Q: What does r²SCAN give for Cu8 Pd1 [I4/mmm] (+1.2% [001] uniaxial strain)?
A: The energy relative to the unstrained cell is 0.277 meV/atom and the uniaxial stress, positive in tension is 1.005 GPa.

Task: estimate the DFT-LDA result for V4RhPt [F-43m] (+2.4% biaxial strain in the (001) plane).
Answer: density of states within about 0.2 eV of the Fermi level 0.960 states/eV per atom

Q: What does GGA-PBEsol give for ordered Sn₀.₂₅Ge₀.₇₅O₂ [C2/m] (+2% [100] uniaxial strain)?
A: The volume is 10.2 Å³/atom.

Q: What does HISS give for Al1 Co2 Cu1 [P4mm]?
A: The computed band gap is 0.00 eV.

Q: What does SevenNet-l3i5 (machine-learned potential) give for Zr2NiGeSi [C2/m]?
A: The lowest optical phonon at the zone centre (negative if imaginary) is 90.06 cm⁻¹.

Task: estimate the GGA-PBEsol result for Ta2W3N5 [Amm2] (+2% biaxial strain in the (001) plane).
Answer: volume 10.6 Å³/atom

Q: What does HSE06+D3(BJ) give for ordered Zr₀.₅Ti₀.₅Se₂ [P2/m] (under biaxial strain of -2% in the (001) plane)?
A: The density of states within about 0.2 eV of the Fermi level is 0.077 states/eV per atom, the energy relative to the unstrained cell is 6.168 meV/atom and the mean in-plane stress, positive in tension is -2.292 GPa.

Task: estimate the PBEsol+DMFT result for Cd2 Cu2 S1 Se3 [Cmmm] (in the unit cell of Cu₂Ge₂SSe₃).
Answer: largest lasting moment of a d shell in the paramagnet 0.023 μB, largest instantaneous moment of a d shell 0.418 μB and mass enhancement of the quasiparticles 1.008

Task: estimate the WC result for B2 In1 [P6/mmm].
Answer: volume 11.7 Å³/atom

Q: What does HSE give for Sn2 Te4 V1 [P1̄]?
A: The computed band gap is 0.00 eV.

Q: What does r²SCAN give for Co4 Nb8 Sb3 Sn1 [Cm] (under biaxial strain of -1.2% in the (100) plane)?
A: The lattice constant a is 10.82 Å, the lattice constant b is 7.293 Å, the lattice constant c is 7.744 Å, the density is 8.784 g/cm³, the mean distance to the nearest neighbour is 2.528 Å and the shortest distance from Sb to its first shell of neighbours is 2.574 Å.

Task: estimate the r2SCAN+D3(BJ) result for Pt2 S2 Se4 Ti1 [Cm] (applied [100]–[010] shear of +3%).
Answer: energy relative to the unstrained cell 2.696 meV/atom and shear stress 1.389 GPa

Task: estimate the r2SCAN+SOC result for ThPb [Pm-3m].
Answer: volume 30.2 Å³/atom
Experiment gives ThPb (I41/amd) a volume of 29.15 Å³/atom (diffraction).

Task: estimate the PBEsol+SOC result for C1 Hf1 N3 Ti3 [P4/mmm].
Answer: density of states within about 0.2 eV of the Fermi level 0.384 states/eV per atom

Q: What does HSE12 give for Bi2 Mg1 O6 [Cmmm]?
A: The computed band gap is 0.68 eV.
As measured, Bi2 Mg1 O6 (trirutile, P42/mnm) has a band gap of 1.66 eV (powder, UV-Vis diffuse reflectance).

Q: What does DFT-LDA give for CsSe3 [P-1] (+0.8% uniaxial strain along [001])?
A: The hole mass (harmonic mean over directions) is 2.157 m_e.

Task: estimate the GGA-PBEsol result for Au10 Co2 In1 Sn3 [Cm] (in the ferromagnetic phase).
Answer: volume 17.5 Å³/atom

Q: What does GGA-PBEsol give for Al5 Co2 Ir2 Ni1 [P1̄] (ordered, space group C2/m)?
A: The magnetic moment is 0.09 μB/atom.

Q: What does HSE give for chalcopyrite AgInS2 [I-42d]?
A: The computed smallest direct gap is 1.550 eV and the hole mass (harmonic mean over directions) is 0.440 m_e.
Experiment gives AgInS2 (I-42d) a band gap of 1.87 eV (chalcopyrite, 300 K).

Q: What does HSE give for Ag2 Br6 Ti1 [R3̄]?
A: The computed smallest direct gap is 2.091 eV.

Q: What does DFT-LDA give for Co1 Ni5 Te8 [F4̄3m]?
A: The density of states within about 0.4 eV of the Fermi level is 0.645 states/eV per atom.

Task: estimate the PBEsol+DMFT result for Fe1 Ga1 Ir1 Ni1 [F4̄3m].
Answer: largest lasting moment of a d shell in the paramagnet 2.686 μB and largest instantaneous moment of a d shell 2.864 μB

Q: What does PET-MAD-S 1.6 (machine-learned potential) give for Ge3 Ir2 Ni2 Si1 [Pm] (under biaxial strain of -1.5% in the (010) plane)?
A: The energy relative to the unstrained cell is 5.400 meV/atom and the mean in-plane stress, positive in tension is -3.852 GPa.

Task: estimate the HSE result for Cl1 F2 Na1 Sn1 [P2₁/m].
Answer: computed smallest direct gap 4.724 eV